Simulation summary

C54 TiSi₂(100) surface, 6.0 Å thick layer | PBE | avg. NN distance rNN: 2.490 angstrom | distance between the top and bottom atomic planes of the slab: 4.772 angstrom | shortest interatomic contact: 2.454 angstrom
HfSnO4 (P-421m), (100) surface, 4.8 Å film | PBE | surface energy σ: 1.14 J/m²
manganese telluride MnTe (P6₃/mmc, no. 194), (112̄0) surface plane, 8.3 Å thick layer | PBEsol (remark: not the ground state) | WF: 4.46 eV [experiment: MnTe (P63mc): work function = 4.2 eV (film, UPS)]
manganese selenide MnSe (R3̄m, no. 166) | PBEsol | calculated largest gap near EF: 0.305 eV | calculated energy gap between occupied and unoccupied states: 0.305 eV [experiment: MnSe (NaCl type, Fm-3m): band gap = 2.5 eV]
tungsten chromium silicide WCrSi₄ (C2/m, no. 12), (100) surface plane, 11.5 Å thick layer | PBE (remark: doubtful) | density of states within about 0.2 eV of the Fermi energy: 0.522 states/eV per atom
GeSeS (Cc, no. 9) | optB88-vdW (remark: doubtful: it includes the strain energy of another functional's geometry) | ΔHf: -0.29 eV/atom
Al₃B₅N₈ (Cm, no. 8), O substitutional on N (site 4 of 6), on 1 of 16 sublattice sites | PBEsol | unit-cell edge length a: 9.759 angstrom | lattice constant b: 5.485 angstrom | c: 4.809 angstrom | average distance from the dopant site to its 2 nearest neighbors: 1.622 angstrom | relative variation of the volume per atom: 0.921 %
PbCdSeTe(112̄0) surface (R3m, no. 160), 8.5 Å thick layer | LDA | ionization potential: 4.92 eV
magnesium aluminum boride Mg₂AlB₆ (P6/mmm, no. 191), neutral N interstitial, supercell size: 36 atoms | PBEsol | maximum atomic displacement in the host lattice: 0.263 angstrom
CuPt-ordered InAlP₂(112̄0) surface, 4.0 Å thick layer | LDA | EA: 3.80 eV
Tl₆Al₂Ga₄S₃Se₉ (Cm, no. 8) | PBE+D3(BJ) | avg. distance from Ga to its 4 NNs: 2.563 angstrom | avg. distance from Al to its 4 NNs: 2.502 angstrom
bridgmanite (MgSiO3) (Pnma), (001) surface, 9.5 Å film | HSE06@PBE | ionization potential: 8.05 eV